Crystal; Symmetry; System; Theory; Result; expt.
MgGa; Pmma; -; r2SCAN; cell volume per atom 18.5 A^3/atom; MgGa (I41/a): volume = 19.16 Å³/atom (diffraction)
Li2KBO3; #38; -; PBEsol; calculated energy band gap 2.89 eV; -
Rh2IrPt4Cu2; I4/mmm; -; r²SCAN+rVV10; cell volume per atom 13.8 A^3/atom; -
HgAsO3; P-31m; -; HSE06; calculated direct band gap 2.92 eV; -
BaSn(PO4)2; R-3; -; r2SCAN; cell volume per atom 13.1 A^3/atom; BaSn(PO4)2 (C2/m): volume = 14.13 Å³/atom (293 K, diffraction)
PdTe5Se3; P3m1; -; r²SCAN+rVV10; net magnetization 0.00 μB/atom; -
Li2GeS3; #36; temperature: 300; r2SCAN; "largest principal value of the r2SCAN BTE lattice thermal conductivity tensor at 300 K 15.16 W/(m·K); κ_lat along the lowest-conductivity axis (T = 300 K, r²SCAN) 4.07 W/(m·K); lattice thermal conductivity anisotropy κ_max/κ_min at 300 K (r2SCAN) 3.7; directionally averaged lattice thermal conductivity κl at 300 K for a monoisotopic composition (Peierls–Boltzmann equation, r2SCAN) 8.74 W/(m·K); mean fractional phonon linewidth ⟨Γ/ω⟩ at T = 300 K from r²SCAN 1.5 %; proportion of κL due to wave-like phonon tunnelling at 300 K (Boltzmann equation, r2SCAN) 2 %"; -
K3Cu2AuAs2; C2/m; -; r²SCAN+rVV10 with independent particles and HSE06's gap, at long wavelengths; "long-wavelength birefringence in the independent-particle approximation 0.404; index of refraction n(λ → ∞) at the independent-particle level 2.80"; -
Sn2NaSb2; #166; -; PBEsol with the coupling to phonons; Sommerfeld coefficient 11.36 mJ/(mol K²); -
SO3; #14; -; r²SCAN+D4; net magnetization 0.00 μB/atom; -
GeN2H4; #36; -; r²SCAN+rVV10; formation energy from the elements -0.24 eV/atom; -
SnRbCsO3; #15; -; r2SCAN; "ω_max(Γ) without LO-TO splitting 659 1/cm; phonon frequency ω of the strongest Raman-active mode with 120 < ω < 400 cm⁻¹ 188 1/cm; absolute Raman efficiency of the dominant line in the 120–400 cm⁻¹ window 57.2 10⁻⁹ per cm and steradian; differential Raman cross-section per unit volume summed over all non-LO lines between 120 and 400 cm⁻¹ 137.6 10⁻⁹ per cm and steradian; integrated intensity of the strongest Raman peak between 120 and 400 cm⁻¹ relative to the whole spectrum 19 %"; -
Bi2Au3Na3; #166; -; r²SCAN+rVV10; formation energy from the elements -0.31 eV/atom; -
Al3Th3Si; #44; -; r2SCAN; net magnetization 0.00 μB/atom; -
BS; #87; -; r2SCAN; net magnetization 0.00 μB/atom; -
BiTl2; #189; -; r2SCAN; formation energy from the elements 0.00 eV/atom; -
Hf3HF11; #1; -; r2SCAN; cell volume per atom 11.9 A^3/atom; -
SnNiMg2; #225; -; r²SCAN+rVV10; net magnetization 0.00 μB/atom; -
LiF; R3m; -; r2SCAN; "hydrostatic piezoelectric charge coefficient 2.1 pC/N; minimum principal piezoelectric strain coefficient for a field along the polar axis -8.6 pC/N; max. piezoelectric shear coefficient d_shear 24.4 pC/N; maximum thickness-shear mode (TSM) coupling k² 25.8 %"; -
CeRu3Si2; P6/mmm; -; r2SCAN; cell volume per atom 16.3 A^3/atom; -
CsTlN2O6; #160; -; r2SCAN; net magnetization 0.00 μB/atom; -
Zr3AsSe3; Cm; -; r2SCAN; net magnetization 0.00 μB/atom; -
o-SiP2; #62; -; an independent-particle absorption spectrum (r²SCAN, shifted to HSE06's gap); "Δn at 589 nm 0.382; 589 nm refractive index 3.15; calculated optical absorption edge minus bandgap 0.26 eV"; -
PdCa3Sr; #39; -; r2SCAN; "solar absorptivity of a planar surface 32 %; negative of the ratio of the real to the imaginary part of the permittivity at 633 nm 1.59; power reflection coefficient at 633 nm 73 %; luminous transmittance in daylight (10 nm film) 60 %; absolute reflectance anisotropy between polarizations at 633 nm 3 points; average interband ε2 from 800 to 2500 nm 36.8"; -
NaPbP; P63mc; -; r2SCAN; formation energy from the elements -0.34 eV/atom; -
SnZnK2Se4; #121; -; r2SCAN; "pressure coefficient of the mean refractive index 39.27 10⁻³ per GPa; maximum stress-optic coefficient 31.75 per TPa; maximum acousto-optical figure of merit n⁶p²/(ρv³) for longitudinal sound waves 51.2 10⁻¹⁵ s³/kg"; -
Nb3Ba2RbO10; #123; -; r2SCAN; static dielectric constant ε0 100.5; -
MgCuP; Pnma; -; r²SCAN+rVV10; "hole effective mass in the heaviest direction 2.97 m_0; separation ΔE between the top valence band and the next lower band at the hole band edge 0.17 eV; minimum interband spacing to the next-higher band over near-edge electron states 0.86 eV; smallest separation ΔE_min to the next band for near-edge hole states 0.09 eV; energy separation between the CBM and the opposite-spin conduction band edge 0.00 eV; depth of the highest opposite-spin valence state below the valence band maximum 0.00 eV"; -
Sn5Au4; #87; -; PBEsol; "density 10.32 g/cm3; electronic DOS g(EF) 0.44 per eV per atom"; -
SnAg3Ba; #107; -; r2SCAN; cell volume per atom 26.1 A^3/atom; -
BiRh2Dy; #225; -; r2SCAN; "density 12.61 g/cm3; electronic DOS g(EF) 1.054 per eV per atom"; -
ZnPt5P; #123; -; phonons alone in r²SCAN, at 300 K; electron mean free path λ at 300 K (r2SCAN) 9.7 nm; -